sinoite (Si2ON2); r²SCAN+rVV10; polycrystalline shear modulus G: 101 GPa; aggregate Young's modulus: 239 GPa; isotropic Poisson ratio ν: 0.185; elastic stiffness coefficient c11: 310 GPa; elastic stiffness coefficient c12: 67.4 GPa; elastic stiffness coefficient c13: 45.4 GPa; vs observed: shear modulus = 92 GPa (ceramic, hot-pressed), Young's modulus = 222 GPa (ceramic, hot pressed with 5 wt% MgO, 99% dense), Poisson's ratio = 0.2 (polycrystal, 100% dense, ultrasonic pulse-echo overlap and resonance)